Calculated properties

With r2SCAN meta-GGA, we obtain for a Ti atom occupying a Zn lattice site (Ti_Zn) (site 2 of 2) in alpha-Zn₃V₂O₈ (1 of 6 replaced) an a-axis lattice constant of 6.090 Å, a b lattice parameter of 11.60 Å, a c lattice constant of 8.191 Å, an average distance from the impurity site to the 6 nearest atoms of 1.999 Å and a ΔV_atom/V_atom of 0.441 %.
With r2SCAN meta-GGA, we obtain for TaCoNiSi₃ (space group No. 160) an a-axis lattice constant of 3.858 Å and a c lattice constant of 19.38 Å.
With r2SCAN+D3(BJ), we obtain for W₂VReS₈ (space group No. 25) an a-axis lattice constant of 3.140 Å, a b lattice parameter of 12.33 Å and a c lattice constant of 5.447 Å.
With r2SCAN meta-GGA, we obtain for Ta substituting for W in Mg3WN4 (space group Pmn21) (1 in 4) an a-axis lattice constant of 6.780 Å, a b lattice parameter of 5.858 Å, a c lattice constant of 5.212 Å, an average distance from the impurity site to the 4 nearest atoms of 1.940 Å and a ΔV_atom/V_atom of 0.715 %.
With r2SCAN meta-GGA, we obtain for InSb (space group P3m1) an a-axis lattice constant of 4.623 Å and a c lattice constant of 7.611 Å.
With r2SCAN meta-GGA, we obtain for an Y atom occupying a La lattice site (YLa) (next to 8 Ag and 6 La) in La₅Ag₃ (space group No. 123) (1 of 20 replaced) an a-axis lattice constant of 3.796 Å, a c lattice constant of 16.60 Å, an average distance from the impurity site to the 14 nearest atoms of 3.419 Å and a ΔV_atom/V_atom of -0.116 %.
Calculations on an In atom occupying a Si lattice site (InSi) in Cu₂ZnSiS₄ (space group No. 31) (1 of 4 replaced) with r2SCAN meta-GGA yield an a-axis lattice constant of 7.375 Å, a b lattice parameter of 6.475 Å, a c lattice constant of 6.171 Å, an average distance from the impurity site to the 4 nearest atoms of 2.442 Å and a ΔV_atom/V_atom of 2.816 %.
With r2SCAN meta-GGA, we obtain for ZrSi2 (space group Cmcm) an a-axis lattice constant of 3.688 Å, a b lattice parameter of 14.86 Å and a c lattice constant of 3.666 Å. When it is measured, a = 3.706, b = 14.735, c = 3.672 Å (diffraction, on the paper's own axes).
With r2SCAN meta-GGA, we obtain for Ti substituting for V in Sc3VRu4 (space group R-3m) (1 in 4) an a-axis lattice constant of 4.443 Å, a c lattice constant of 21.78 Å, an average distance from the impurity site to the 8 nearest atoms of 2.704 Å and a ΔV_atom/V_atom of 0.491 %.
With HSE06 hybrid DFT, we obtain for Si substituting for Mg in wolframite-type MgMoO4 (space group P2/c) (12.5% Si) an a-axis lattice constant of 4.625 Å, a b lattice parameter of 5.609 Å, a c lattice constant of 4.894 Å, an average distance from the impurity site to the 6 nearest atoms of 1.826 Å and a ΔV_atom/V_atom of -2.495 %.
Calculations on ordered Ge₃.₅Si₁.₅C₃ (space group No. 8) with r2SCAN meta-GGA yield an a-axis lattice constant of 15.07 Å, a b lattice parameter of 3.378 Å, a c lattice constant of 11.12 Å and a lattice angle β of the conventional cell of 128.2 degrees.
Calculations on P substituting for Te in TiCu3Te3Se (space group R3m) (1 in 12) with r2SCAN meta-GGA yield an a-axis lattice constant of 8.273 Å, a c lattice constant of 9.969 Å, an average distance from the impurity site to the 4 nearest atoms of 2.302 Å and a ΔV_atom/V_atom of -1.851 %.
With r2SCAN meta-GGA, we obtain for a Ge atom occupying a Sb lattice site (GeSb) in Cu₄InSb (space group No. 216) (1 of 4 replaced) an a-axis lattice constant of 7.124 Å, an average distance from the impurity site to the 16 nearest atoms of 2.948 Å and a ΔV_atom/V_atom of -1.329 %.
With r2SCAN meta-GGA, we obtain for a two-dimensional crystal of Pt₃Se₄Te₂ an a-axis lattice constant of 3.800 Å, a b lattice parameter of 19.73 Å and a vertical height h between the lowest and highest atoms of 2.863 Å.
Calculations on a Ta atom occupying an In lattice site (TaIn) in WZ InAs (dopant: Ta, 6.25%) with r2SCAN meta-GGA yield an a-axis lattice constant of 4.305 Å, a c lattice constant of 7.079 Å, an average distance from the impurity site to the 4 nearest atoms of 2.543 Å and a ΔV_atom/V_atom of -0.299 %.
With DFT (PBEsol), we obtain for monoclinic AgCNS an a-axis lattice constant of 9.181 Å, a b lattice parameter of 7.818 Å and a c lattice constant of 7.799 Å. Measurements on it find a = 8.792, b = 7.998, c = 8.207 Å (293 K, X-ray diffraction, on the paper's own axes).
Calculations on Mg2Zn3S5 (space group Imm2) with r2SCAN meta-GGA yield an a-axis lattice constant of 3.881 Å, a b lattice parameter of 19.50 Å and a c lattice constant of 5.487 Å.
With HSE06 hybrid DFT, we obtain for CaC₄O₄ (space group No. 141) an a-axis lattice constant of 6.929 Å, a c lattice constant of 10.23 Å, a crystal density of 2.058 g/cm3, a nearest-neighbor distance averaged over all atoms of 1.363 Å and a minimum distance between any two atoms of 1.202 Å. As measured, CaC4O4 (I41/amd) has a = 6.878, c = 10.201 Å (SrADC type, tetragonal, 300 K, X-ray diffraction).
Calculations on an As atom occupying a Si lattice site (AsSi) (next to 2 Co and 2 Ni) in Co₃NiSi₈ (space group No. 123) (1 of 32 replaced) with r2SCAN meta-GGA yield an a-axis lattice constant of 3.771 Å, a c lattice constant of 10.68 Å, an average distance from the impurity site to the 4 nearest atoms of 2.317 Å and a ΔV_atom/V_atom of 0.571 %.
With r2SCAN meta-GGA, we obtain for Al₃BP₂As₂ (space group No. 25) an a-axis lattice constant of 3.745 Å, a b lattice parameter of 3.764 Å and a c lattice constant of 10.97 Å.
With r2SCAN meta-GGA, we obtain for a Sn atom occupying a Pd lattice site (SnPd) (next to 6 Al and 7 Pd) in Pd₅Al₃ (space group No. 55) (1 of 20 replaced) an a-axis lattice constant of 5.429 Å, a b lattice parameter of 10.63 Å, a c lattice constant of 4.058 Å, an average distance from the impurity site to the 13 nearest atoms of 2.869 Å and a ΔV_atom/V_atom of 2.373 %.
Calculations on a Ba atom occupying a Sr lattice site (BaSr) in cubic SrTiO₃ (1 of 8 replaced) with r2SCAN meta-GGA yield an a-axis lattice constant of 3.918 Å and a ΔV_atom/V_atom of 0.860 %.
Calculations on FePtCu (space group No. 44) with DFT (PBEsol) yield an a-axis lattice constant of 2.678 Å, a b lattice parameter of 3.655 Å, a c lattice constant of 7.829 Å, a crystal density of 13.63 g/cm3, a nearest-neighbor distance averaged over all atoms of 2.593 Å and a minimum distance between any two atoms of 2.588 Å.
Calculations on Ba8Au2P (space group C2/m) with DFT (PBEsol) yield an a-axis lattice constant of 13.93 Å, a b lattice parameter of 9.927 Å, a c lattice constant of 7.807 Å, a crystal density of 4.931 g/cm3, a nearest-neighbor distance averaged over all atoms of 3.141 Å and a lattice angle β of the conventional cell of 108.0 degrees.
With r2SCAN meta-GGA, we obtain for a Zn atom occupying a Hg lattice site (ZnHg) (9-fold site) in CsHg (space group No. 2) (1 of 16 replaced) an a-axis lattice constant of 7.278 Å, a b lattice parameter of 7.600 Å, a c lattice constant of 7.675 Å, an average distance from the impurity site to the 2 nearest atoms of 2.751 Å and a ΔV_atom/V_atom of -0.398 %.
With r2SCAN meta-GGA, we obtain for a S atom occupying a C lattice site (SC) (next to 6 W) in NbW₂C₃ (space group No. 187) (1 of 12 replaced) an a-axis lattice constant of 2.977 Å, a c lattice constant of 8.672 Å, an average distance from the impurity site to the 6 nearest atoms of 2.326 Å and a ΔV_atom/V_atom of 2.991 %.
With DFT (PBEsol), we obtain for MnWN₂ (space group No. 194) an a-axis lattice constant of 2.829 Å and a c lattice constant of 10.59 Å. Experiment gives MnWN2 (P63/mmc) a = 2.922, c = 10.897 Å (β, X-ray powder diffraction).
With rVV10, we obtain for Sn₃Br₂I₄ (space group No. 164) an a-axis lattice constant of 4.485 Å and a c lattice constant of 20.23 Å.
Calculations on Zr₂CoAl₈ (space group No. 123) with r2SCAN meta-GGA yield an a-axis lattice constant of 4.092 Å and a c lattice constant of 10.74 Å.
With HSE06 hybrid DFT, we obtain for a vanadium atom occupying a Cr lattice site in scheelite-type SrCrO₄ (dopant: V, 25%) an a-axis lattice constant of 5.223 Å, a c lattice constant of 12.36 Å, an average distance from the impurity site to the 4 nearest atoms of 1.698 Å and a ΔV_atom/V_atom of 0.856 %.
Calculations on a two-dimensional crystal of TeSe₂ with r2SCAN meta-GGA yield an a-axis lattice constant of 3.956 Å and a vertical height h between the lowest and highest atoms of 3.303 Å.
Calculations on N substituting for O (site 1 of 3) in Ca2AlTaO6 (space group P21/c) (1 in 24) with HSE06 hybrid DFT yield an a-axis lattice constant of 5.371 Å, a b lattice parameter of 5.433 Å, a c lattice constant of 9.312 Å, an average distance from the impurity site to the 2 nearest atoms of 1.988 Å and a ΔV_atom/V_atom of 0.640 %.